RbTlHg₂Sb₂ in P3̄m1 was studied in vdW-DF2 (remark: without LO-TO splitting), where its highest phonon wavenumber at q = 0 (without LO–TO splitting) equals 99 1/cm.

spinel MgV2O4 in Fd-3m was studied in GGA-PBEsol (remark: not the ground state), where its cell volume per atom equals 10.4 Å³/atom. When it is measured, the volume is 10.66 Å³/atom (diffraction).

In₃AlN₂As₂ in P3m1 was studied in r²SCAN (remark: doubtful: the cell is unstable against strain in DFT), where its c11 equals 83.69 GPa, its c12 equals 88.64 GPa, its c13 equals 62.64 GPa, its c33 equals 167.2 GPa, its c44 equals 28.91 GPa and its G_VRH equals 12.65 GPa.

Al₇P₂As₃Sb₂ in R3m was studied in r²SCAN, where its formation enthalpy equals -0.50 eV atom⁻¹.

Within r²SCAN, TlHgSbBr₆ in P312 is found to have an electron effective mass m* of 1.05 mₑ.

Within WC, L21 ZrRh₂Sn is found to have a formation enthalpy of -0.77 eV atom⁻¹.

LaCN2F in Cmcm was studied in GGA-PBEsol, where its bulk modulus B equals 106 GPa.

Within r²SCAN, MoGaO₂ in R3̄m is found to have a unit cell dimension a of 2.771 Å, a unit-cell parameter c of 20.42 Å, a density ρ of 7.254 g cm⁻³ and a ⟨dNN⟩ of 2.056 Å.

HfRhCoGa in F4̄3m (+3.6% [110]/[001] shear strain) was studied in GGA-PBEsol, where its ⟨dNN⟩ equals 2.597 Å, its distance from hafnium to the closest atom in its first coordination shell equals 2.617 Å and its maximum first-shell bond length around hafnium equals 2.686 Å.

Ca₂PdH₄ in I4/mmm was studied in LDA, where its theoretical lowest direct band-gap energy E_dir equals 0.695 eV.

C₂₆H₁₆O₂ in P2₁/c was studied in LDA, where its theoretical lowest direct band-gap energy E_dir equals 1.854 eV.

Within r²SCAN, SbNiF₆ in R3̄ (P = 1.5 GPa) is found to have a relative volume change of -6.672 %.